DFT results

Compound, Symmetry, System, Method, Remark, Result, expt.
HfZr3Se8, P-3m1, +1.5% biaxial strain in the (0001) plane, LDA, -, energy difference ΔE with respect to the unstrained lattice 4.169 meV atom⁻¹; avg. in-plane stress (+ = tension) 1.961 GPa, -
Al₅CuW₂, P4/mmm, -, EAM (force field), -, average volume per atom 16.2 A^3/atom, -
Co₂MoTiSi₂, P2₁/m, -, PBEsol, doubtful: it includes the strain energy of another functional's geometry, heat of formation -0.73 eV/atom, -
Cu2CdSnO4, C2/m, +1.5% biaxial strain in the (001) plane, MACE-MPA-0 (machine-learned potential), -, average volume per atom 15.0 A^3/atom, -
Ti4Al2CN, P-3m1, -, PBEsol, -, cell length a 3.004 Å; unit-cell parameter c 13.55 Å; ρ 4.256 g/cm3; mean nearest-neighbour distance 2.263 Å; d_min(C–first shell) 2.081 Å; largest C–ligand distance in the first coordination shell 2.081 Å, "Ti2AlC0.5N0.5 (alloy, hexagonal, P63/mmc): density 4.2 g/cm³ (polycrystal, experimental density)"
Zr3Si3N8, R-3m, -, PET-OMat-S+D3(BJ) (machine-learned potential), without LO-TO splitting, highest-frequency Γ mode without LO–TO splitting 877 cm^-1, -
ordered In₀.₅Ga₀.₅S, P-3m1, -, HSE06@PBE, -, calculated Eg 1.69 eV, -
Ta₂Ni₂Mn₂O₉, P-3c1, -, PBE+U, -, cell length a 5.290 Å; unit-cell parameter c 14.17 Å, -
SmSbTe, P4/nmm, applied [110]–[001] shear of +0.75%, PBEsol, -, mean nearest-neighbour distance 3.104 Å; d_min(Te–first shell) 3.134 Å; largest Te–ligand distance in the first coordination shell 3.241 Å, -
Pt2Ni6GeSi7, Pm, at 5 GPa, PBE, -, average volume per atom 12.9 A^3/atom, -
PbAs₂O₂Te₂, R-3m, -, HSE06, -, calculated minimum direct energy gap 1.030 eV, -
Sc₃BTl, Pm-3m, -, PBE, -, average volume per atom 20.6 A^3/atom, volume 18.47 Å³/atom (diffraction)
KBiO2, P4mm, -, r2SCAN+D4, -, average volume per atom 17.4 A^3/atom, KBiO2 (C2/c): volume 18.92 Å³/atom (diffraction)
InScYN₃, P3m1, -, LDA, -, one-third of the trace of the high-frequency dielectric tensor 9.567, -
TiSi, Cmmm, +1.5% (001) biaxial strain, r²SCAN, -, average volume per atom 14.7 A^3/atom, -
cubic perovskite ZrCaO₃, -, same cell size and shape as SrZrO₃, r²SCAN, -, calculated Eg 3.82 eV, -